DFT results

Formula	Symmetry	Case	Theory	Remark	Result	experimental value
ordered Sn₀.₅Ge₀.₅Se₂	-	2D sheet	DFT-PBEsol	-	ionization potential (IP) 5.74 eV	-
In₄Al₄P₄SbAs₃	R3m	-	PET-MAD-S 1.6 (machine-learned potential)	-	volume per atom 25.1 Å³/atom	-
HfTaSe₄	C2/m	2D sheet, 2 layers	PBE+D3(BJ)	-	work function 4.84 eV	-
RuCuAl₄	R3̄m	(112̄0)-oriented surface, 6.1 Å film	DFT-PBEsol	-	work function 4.41 eV	-
MnP-type platinum monogermanide	Pnma	-	r²SCAN+rVV10	doubtful: it includes the strain energy of another functional's geometry	formation enthalpy -0.48 eV/atom	formation enthalpy = -91 kJ/mol (by direct synthesis calorimetry)
Ta₂NbC₃	Immm	(001)-oriented surface, 4.7 Å film	DFT-r2SCAN	-	specific surface energy 3.72 J m-2	-
HfCo2Si	P4/mmm	(110) surface, 7.9 Å film	DFT-PBE	-	computed band gap 0.00 eV	-
ordered InP₀.₆Sb₀.₄	R3m	(112̄0)-oriented surface, 6.5 Å film	DFT-PBEsol	-	EA 4.57 eV	-
WSeS	C2/m	sheet, 3 layers	DFT (LDA)	-	ionization potential (IP) 5.19 eV	-
ordered Al₀.₂₅Ga₀.₇₅P	P4̄3m	-	DFT-PBEsol	-	polycrystalline shear modulus in the Voigt-Reuss-Hill approximation 50.99 GPa; aggregate Young's modulus Y (VRH) 127.6 GPa; highest Γ-point phonon frequency of the simulation cell 430.1 1/cm; E_mix (ref. GaP and AlP, both F4̄3m) 3.178 meV per atom; polycrystalline Poisson's ratio ν (Hill average) 0.251; Vickers hardness HV from an empirical formula 7.699 GPa	-
PtSSe	P-3m1	neutral H interstitial, 24-atom cell, from the pure elements	LAK	doubtful: it includes the strain energy of another functional's geometry	defect formation enthalpy ΔHf 1.06 eV	-
In₂Al₃GaSe₄S₂	-	2D sheet	DFT-r2SCAN	doubtful	EA 3.84 eV	-
AgCuZn3	P3m1	-	PET-OMAD-S (machine-learned potential)	-	polycrystalline shear modulus in the Voigt-Reuss-Hill approximation 30.68 GPa; aggregate Young's modulus Y (VRH) 83.08 GPa; single-crystal elastic constant C11 135.6 GPa; single-crystal elastic constant C12 80.70 GPa; single-crystal elastic constant C13 58.75 GPa; single-crystal elastic constant C33 188.6 GPa	-
indium	I4/mmm	Cd_In, 1 in 27	DFT-PBEsol	-	substitution energy 0.14 eV	-
vacancy-ordered double perovskite cesium hexachloromolybdate(IV)	-	(111)-oriented surface, 6.1 Å film	DFT-PBE	-	near-Fermi-level density of states (DOS, window half-width ≈ 0.2 eV) 0.801 states/eV per atom; near-EF spin polarization 100 %; max. atomic spin moment ms 1.339 μ_B	-
alpha-Ga2O3	R-3c	(10-11) surface, 6.3 Å film	HSE06@PBE	-	EA 4.93 eV	Ga2O3 (C2/m): electron affinity = 4 eV (approximate)
FeCoB	Fmmm	-	DFT-PBEsol	-	formation enthalpy -0.33 eV/atom	-
beta-diniobium nitride	-	-	DFT-PBEsol	-	formation enthalpy -1.10 eV/atom	formation enthalpy = -255.6 kJ/mol (298.15 K, combustion bomb calorimetry)
IrCo₂Ni	P2₁/m	(100)-oriented surface, 5.1 Å film	DFT-PBE	-	near-Fermi-level density of states (DOS, window half-width ≈ 0.2 eV) 1.242 states/eV per atom; near-EF spin polarization -54.08 %; max. atomic spin moment ms 2.044 μ_B	-
ScCdInO4	R3m	(11-20) surface, 6.8 Å film	DFT (LDA)	-	computed band gap 1.65 eV	-
SiO2	-	(0001) film, about 9 Å thick	PBE0@PBE	-	computed direct gap Eg,dir 6.313 eV	-
AuSbTe₂	R3m	-	DFT-PBE	-	near-Fermi-level density of states (DOS, window half-width ≈ 0.2 eV) 0.605 states/eV per atom; avg. Fermi velocity vF 7.922 10⁵ m/s	-
Ti₇Nb₃Si₆	P6̄2m	-	DFT-r2SCAN	-	formation enthalpy -0.76 eV/atom	-
Sc₂TaNbO₈	C222	-	DFT-r2SCAN	doubtful	hole effective mass mh* harmonically averaged over directions 1.937 m_0	-
AgAl3	P2/c	(110) surface, 14.3 Å film	DFT (LDA)	-	work function 4.43 eV	-
Al₄PAs₂Sb	P4̄2m	Si_P, 1 in 8	r²SCAN+D4	doubtful	substitution energy 2.46 eV	-
InGaSSe	P6₃mc	2D sheet, 1 layer	r²SCAN+D3(BJ)	doubtful	ionization potential (IP) 6.11 eV	-
Fe₂PCl	P4mm	2D sheet, 1 layer	rev-vdW-DF2	-	energy of cleavage 0.44 J m-2	-
IrPtGeSi	Pmc2₁	(110)-oriented surface, 9.3 Å film	DFT-PBEsol	-	⟨dNN⟩ 2.413 Å; separation of the film's two opposite outermost atomic planes 8.295 Å; shortest interatomic distance d_min 2.371 Å	-
BaCuGaP₂	I4̄m2	(100)-oriented surface, 7.9 Å film	vdW-DF-cx	-	ionization potential (IP) 3.76 eV	-
B2 cobalt aluminide	Pm3̄m	(110)-oriented surface, 6.0 Å film	DFT-PBEsol	-	near-Fermi-level density of states (DOS, window half-width ≈ 0.2 eV) 0.858 states/eV per atom	-
alpha-SnS	Pnma	sheet, 3 layers	vdW-DF-cx	-	EA 3.44 eV	SnS (Pnma): electron affinity = 3.65 eV (single crystal, 300 K, XPS and IPES)